Simulation summary

| Compound | Space group | Case | expt. | Theory | Remark | Result |
|---|---|---|---|---|---|---|
| Ba₂LaFeO₆ | Fm3̄m | using the Ba₂ScFeO₆ cell parameters | - | GGA-PBEsol | - | largest on-site spin moment 2.216 Bohr magnetons |
| RhO₂F₆ | P1̄ | at 2 gigapascals | - | HSE06+D3(BJ) | doubtful: the cell isn't fully relaxed | largest on-site spin moment 1.175 Bohr magnetons |
| wolframite-type NiMoO4 | P2/c | -2% biaxial strain in the (001) plane | unstrained NiMoO4 (C2/m): ordered moment 1.62 μB (for Ni, 1.5 K, neutron powder diffraction) | r2SCAN meta-GGA | not the ground state | largest on-site spin moment 1.629 Bohr magnetons; E(ε) − E(0) 7.757 meV atom⁻¹; average in-plane stress (tensile positive) -6.053 GPa |
| Mn₂SnSe₄ | P2/m | - | - | r2SCAN meta-GGA | - | largest on-site spin moment 4.463 Bohr magnetons |